| Crystal | Symmetry | System | Theory | Remark | Mean atomic volume [Å3/atom] | experiment |
|---|---|---|---|---|---|---|
| PdNiGaAl | P4mm | - | DFT-PBEsol | - | 13.0 | - |
| ZrCrCN | #123 | - | PET-OMat-S (machine-learned potential) | not the ground state | 11.2 | - |
| breithauptite (NiSb) | - | - | DFT-PBE | - | 17.7 | volume = 17.22 Å³/atom (diffraction) |
| SnAsF | #216 | P = 1.5 GPa | PET-OMat-S (machine-learned potential) | - | 19.6 | - |